{"formula": "TiHfCN", "sg": "P3m1", "xc": "DFT-PBEsol", "bulk modulus K [GPa]": 258}
{"formula": "Cd2SSe", "sg": "P-4m2", "case": "-2.4% biaxial strain in the (001) plane", "xc": "revTPSS", "direction-averaged hole mass mh (harmonic mean) [m0]": 0.233, "strain-induced change in total energy [meV atom⁻¹]": 4.460, "mean biaxial stress (tension positive) [GPa]": -1.039}
{"formula": "ε-tantalum mononitride", "sg": "P-62m, no. 189", "xc": "DFT (r2SCAN)", "ab-plane electron-phonon resistivity at 300 K [μΩ cm]": 11.04, "c-axis electron-phonon resistivity at 300 K [μΩ cm]": 11.44, "electron-phonon coupling constant λ": 0.115, "average distance an electron travels between collisions at 300 K [nm]": 33.78, "experimental value": "resistivity 128 μΩ cm (ε)"}
{"formula": "TaMo3", "sg": "Cmmm, no. 65", "xc": "AM05", "DOS within ~0.2 eV of EF [states/eV per atom]": 0.464, "mean magnitude of the group velocity on the Fermi surface [10⁵ m/s]": 7.166}
{"formula": "AlBAs2", "sg": "P-4m2, no. 115", "case": "uniaxial strain ∥ [100]: +0.5%", "xc": "PBEsol on HSE06 bands with spin–orbit coupling", "mean electron mobility transverse to the applied stress at 300 K [cm²/Vs]": 175.3}
{"formula": "YRu2Si2", "sg": "I4/mmm, no. 139", "xc": "PET-OMAD-S (machine-learned potential)", "remark": "without LO-TO splitting", "highest-frequency Γ mode without LO–TO splitting [cm⁻¹]": 393}
{"formula": "CdSe", "sg": "Fm-3m", "xc": "revTPSS", "DOS within ~0.2 eV of EF [states/eV per atom]": 0.270, "mean magnitude of the group velocity on the Fermi surface [10⁵ m/s]": 3.494, "ΔE relative to the WZ phase [meV atom⁻¹]": 55.72}
{"formula": "GaBP2", "sg": "P3m1, no. 156", "case": "+3.6% biaxial strain in (0001), no Poisson relaxation", "xc": "DFT (LDA)", "remark": "doubtful", "me* [m0]": 0.34}
{"formula": "TaHfC2", "sg": "P4/mmm, no. 123", "xc": "DFT-PBEsol", "ρ [g cm⁻³]": 13.83, "⟨dNN⟩ [angstrom]": 2.251, "unit-cell parameter a [angstrom]": 3.198, "c [angstrom]": 4.501, "average Hf-site bond length (6 nearest neighbors) [angstrom]": 2.258, "experimental value": "Ta0.5Hf0.5C (alloy, rock salt, Fm-3m): density 13.6 g/cm³ (X-ray diffraction)"}
{"formula": "blue gold (AuIn2)", "xc": "DFT (r2SCAN)", "ΔEf [eV atom⁻¹]": -0.3, "experimental value": "formation enthalpy -18 kcal/mol, or -0.26 eV/atom (298.15 K)"}
{"formula": "fluorite-type CoSi2", "sg": "Fm-3m", "case": "-3% uniaxial strain along [001]", "xc": "GFN1-xTB (tight binding)", "average volume per atom [Å^3/atom]": 14, "experimental value": "unstrained CoSi2 (Fm-3m): volume 12.87 Å³/atom (diffraction)"}
{"formula": "Hf2TiC3", "sg": "Immm, no. 71", "xc": "DFT (LDA)", "DOS within ~0.2 eV of EF [states/eV per atom]": 0.147}
{"formula": "indium", "sg": "I4/mmm, no. 139", "case": "1.5 GPa", "xc": "DFT (r2SCAN)", "remark": "doubtful", "ab-plane ρ × λ [10⁻¹⁶ Ω m²]": 6.958, "ρ0λ along c [10⁻¹⁶ Ω m²]": 6.916}
{"formula": "palladium ditelluride", "sg": "P-3m1, no. 164", "case": "[11-20] axis strained by -4.5%, remaining dimensions unchanged", "xc": "PET-MAD-S 1.6 (machine-learned potential)", "strain-induced change in total energy [meV atom⁻¹]": 17.21, "axial stress under uniaxial loading (tensile positive) [GPa]": -4.787}
{"formula": "CuAu-ordered In0.5Ga0.5P", "sg": "P-4m2, no. 115", "case": "under biaxial strain of +2% in the (001) plane", "xc": "AM05", "me* [m0]": 0.08, "experimental value": "In0.5Ga0.5P (alloy, F-43m): electron mass 0.092 m_e (film, optically detected cyclotron resonance)"}
{"formula": "rocksalt barium sulphide", "sg": "Fm-3m, no. 225", "xc": "DFT-PBE", "calculated minimum vertical band gap [eV]": 2.319, "experimental value": "smallest direct gap 3.94 eV (NaCl structure, 2 K, at X)"}